Calculated properties

Formula	Symmetry	Theory	Remark	Result	experimental value
BaZn2(PO4)2	#14	HSE06	-	volume 15 Å³ per atom	volume 14.78 Å³/atom (diffraction)
scheelite-type DyNbO4	-	HSE06	4f levels left out	calculated band gap 5.5 eV	DyNbO4 (monoclinic fergusonite, C2/c): band gap 4.93 eV (powder, UV-vis diffuse reflectance)
Ti2Bi	I4/mmm	r2SCAN+rVV10	-	energy of formation -0.2 eV per atom	-
CaO	Pm-3m	PBE0, of the electrons alone, at long wavelengths	-	birefringence 0.000; refractive index 1.958	CaO (phase not stated): refractive index 1.837 (at 589 nm, made by fusion)